DFT results

Task: estimate the r²SCAN+rVV10 result for K2Cu2Te5 (space group Cmcm).
Answer: formation enthalpy -0.5 eV atom⁻¹

Task: estimate the r2SCAN result for AgBiSnSe3 (space group C2/m).
Answer: cell volume per atom 26 Å³ per atom

Task: estimate the r2SCAN result for SrAlSiN3 (space group Cc).
Answer: cell volume per atom 12 Å³ per atom

Experiment gives LuTe (Fm-3m) a volume of 26.48 Å³/atom (diffraction).
Task: estimate the r2SCAN result for LuTe (space group P-6m2) (without spin polarization).
Answer: cell volume per atom 28 Å³ per atom

Task: estimate the r²SCAN+rVV10 result for RbBi2IF6 (space group P-3m1).
Answer: magnetic moment per atom 0.0 μB per atom

Q: What does r2SCAN give for Ba2CoRuO6 (space group R3m) (remark: the magnetic order is undecided)?
A: The largest local moment is 2.70 μB, the spontaneous magnetization is 0.17 T and the energy by which FM order is favored over the best competing order is -35 meV per magnetic atom.

Q: What does r2SCAN give for NiMnO(SO4) (space group C2/m)?
A: The magnetic moment per atom is 0.4 μB per atom.

Q: What does r²SCAN+U give for AlVMo2O6 (space group R3) (remark: the magnetic order is undecided)?
A: The largest local moment is 1.67 μB, the spontaneous magnetization is 0.00 T and the energy by which FM order is favored over the best competing order is -232 meV per magnetic atom.

Task: estimate the HSEsol result for K2Nb3Cl9 (space group C2/m).
Answer: formation enthalpy -1.7 eV atom⁻¹

Task: estimate the r2SCAN result for YCu4Cd (space group F-43m).
Answer: formation enthalpy -0.2 eV atom⁻¹

Q: What does r²SCAN+U give for CsFeCr2O8 (space group P-3)?
A: The largest local moment is 4.00 μB, the spontaneous magnetization is 0.00 T and the energy by which FM order is favored over the best competing order is -4 meV per magnetic atom.

Q: What does HSE06+D3 give for CaS2 (space group P63/mmc)?
A: The calculated E_gap is 3.1 eV.

Q: What does r²SCAN+U+rVV10 give for Na2Mn5Cl12 (space group Pm)?
A: The density is 2.64 g/cc and the decomposition energy ΔE_d (compound minus competing phases) is 24 meV/atom.

Q: What does r²SCAN+U give for CuFeF4 (space group C2/m)?
A: The density is 4.57 g/cc.

Task: estimate the optB86b-vdW result for TlOCl (space group R-3m).
Answer: exfoliation energy (E_exf) 17.4 meV/Å² and monolayer electron affinity 6.96 eV

Task: estimate the r2SCAN result for UOs2Si2 (space group I4/mmm).
Answer: largest local moment 2.14 μB, spontaneous magnetization 0.00 T, modulus of the electron spin polarization P(E_F) 0.0 % and energy by which FM order is favored over the best competing order -5 meV per magnetic atom